With DFT-PBE, we obtain for the (100) surface of SnGeO4 (Pmn21) (4.6 Å film) an electron affinity χ of 6.69 eV.
With DFT-r2SCAN, we obtain for MoW2O9 (Cmmm) a B_0 of 188 GPa.
Calculations on In4Sb2AsP (P-42m) with DFT-HSE06 yield a computed band gap of 0.00 eV.
Calculations on rutile-type IrO2 with DFT-PBEsol yield a formation enthalpy of -0.89 eV per atom. Experiment gives it a formation enthalpy of -242 kJ/mol, or -0.837 eV/atom.
Calculations on InGaSSe (P-6m2) with rVV10 yield a computed width of the largest electronic gap close to E_F of 0.326 eV and a computed energy of the lowest unoccupied state relative to the highest occupied state of 0.326 eV.
With DFT-PBEsol, we obtain for trigonal Li2RbH3(11-20) surface (P-3m1) (thickness t = 10.0 Å) (remark: doubtful: the cells may differ in a second way, such as a distortion that only some of them made, so their differences needn't come from the stated change) an electron affinity χ of 0.80 eV.
With LDA (VWN), we obtain for the La(Sr) defect in a sheet of CuSr2O2I2 (25% La substitution) an electronic density of states near the Fermi level (within about 0.4 eV) of 0.092 states/eV per atom.
Calculations on monoclinic Ge8S4TeSe3 (Cm) with rev-vdW-DF2 yield a formation enthalpy of -0.28 eV per atom.
With PBE+D3(BJ), we obtain for the Al(Si) defect in orthorhombic SiS2 (Ibam) (on 1 of 16 sublattice sites) (remark: doubtful) a net μ_spin per cell of 0.175 Bohr magnetons and a largest local magnetic moment (spin contribution) of 0.015 Bohr magnetons.
With DFT-PBE, we obtain for wurtzite LiCl(10-10) surface (thickness t = 10.2 Å) a surface energy σ of 0.20 J/m2.
Calculations on monoclinic CsGeBr2Cl(010) surface (Cm) (thickness t = 16.0 Å) with DFT-r2SCAN yield an average nearest-neighbour interatomic distance of 2.695 Å, a distance between the top and bottom atomic planes of the slab of 15.21 Å and a minimum nearest-neighbour distance of 2.324 Å.
With DFT (LDA), we obtain for monoclinic Ga3AlAs4 (Cm) a formation enthalpy of -0.34 eV per atom.
With DFT-PBEsol, we obtain for monoclinic RbGeBrI2 (Cm) an average electron effective mass of 0.08 m_0.
Calculations on alpha-SnS with r2SCAN+rVV10 yield a formation enthalpy of -0.58 eV per atom. Measurements on it find a formation enthalpy of -100 kJ/mol.
Calculations on hexagonal Tl(0001) surface (P6_3/mmc) (thickness t = 8.3 Å) with DFT-r2SCAN yield a computed band gap of 0.00 eV. Measurements on bulk Tl (P63/mmc) find a band gap of 0 eV (a metal, no gap).
With DFT-PBEsol, we obtain for the C(N) defect in cubic AlN (Fm-3m) (3.7% C substitution) (remark: doubtful: the moment doesn't fit the electron count, so bands are partly filled on this k-mesh) a computed width of the largest electronic gap close to E_F of 4.099 eV and a computed energy of the lowest unoccupied state relative to the highest occupied state of 0.000 eV. In experiments on undoped AlN (2H, P63mc), the band gap is 6.2 eV (300 K).
With SevenNet-l3i5 (machine-learned potential), we obtain for a neutral Hf-on-Ti antisite in HfTiO4 (Pc) (24-atom cell, from the pure elements) an E_f of -1.32 eV.
Calculations on the Ti(Sc) defect (site 3 of 3) in monoclinic InZn2Sc3O8 (Cm) (on 1 of 6 sublattice sites) with DFT-r2SCAN yield a substitution energy E_sub of 1.60 eV.
Calculations on orthorhombic Cu2AgPt(110) surface (Pmm2) (thickness t = 8.8 Å) with DFT-r2SCAN yield an average nearest-neighbour interatomic distance of 2.588 Å, a distance between the top and bottom atomic planes of the slab of 6.986 Å and a minimum nearest-neighbour distance of 2.555 Å.
With PBE+D3(BJ), we obtain for orthorhombic GeSiO4(100) surface (Pmn2_1) (thickness t = 4.2 Å) a computed band gap of 0.32 eV.
With DFT-PBEsol, we obtain for a neutral K vacancy in CsK3IBr3 (Pm-3m) (32-atom cell) a net μ_spin per cell of 0.982 Bohr magnetons and a largest local magnetic moment (spin contribution) of 0.060 Bohr magnetons.
With WC, we obtain for orthorhombic ReHfS2Te2(110) surface (Imm2) (thickness t = 15.8 Å) an electronic density of states near the Fermi level (within about 0.2 eV) of 0.344 states/eV per atom.
Calculations on a neutral Nb vacancy in rock-salt NbC (Fm-3m) (32-atom cell) with DFT-r2SCAN yield an electronic density of states near the Fermi level (within about 0.4 eV) of 0.335 states/eV per atom.
Calculations on monoclinic GaAlIn4Se3S3 (Cm) with PBE+D3(BJ) yield a mean interatomic distance between gallium and its 4 nearest neighbouring atoms of 2.557 Å and a mean interatomic distance between aluminum and its 4 nearest neighbouring atoms of 2.457 Å.
Calculations on Ru(11-20) surface (thickness t = 9.5 Å) with SevenNet-l3i5 (machine-learned potential) yield a surface energy σ of 3.18 J/m2.
With DFT-PBEsol, we obtain for hexagonal AgLi2P(0001) surface (P6_3/mmc) (thickness t = 7.7 Å) a surface energy σ of 0.55 J/m2.
With rev-vdW-DF2, we obtain for Mo2Ta2S7Se (P3m1) (remark: doubtful) an electronic density of states near the Fermi level (within about 0.4 eV) of 0.336 states/eV per atom.
Calculations on the Fe(Mo) defect in a sheet of MoS2 (25% Fe substitution) with PW91 yield an ionisation energy of 5.12 eV.
With SCAN, we obtain for the (0001) surface of hcp Cu (P63/mmc) (16.6 Å film) (remark: doubtful: it includes the strain energy of another functional's geometry) a surface energy σ of 1.57 J/m2. Measurements on Cu (Fm-3m) find a mean surface energy of 1.7 J/m² (approximate, solid-vapour).
Calculations on trigonal SnMg2S3(10-10) surface (P-3m1) (thickness t = 9.8 Å) with DFT-PBEsol yield an ionisation energy of 4.24 eV.
Calculations on tetragonal AlWAs(110) surface (I4mm) (thickness t = 7.0 Å) with DFT-PBEsol yield an E_vac − E_F of 4.19 eV.
Calculations on the (010) surface of MgSn2O3 (P21/m) (8.0 Å film) with LAK yield a computed band gap of 1.75 eV.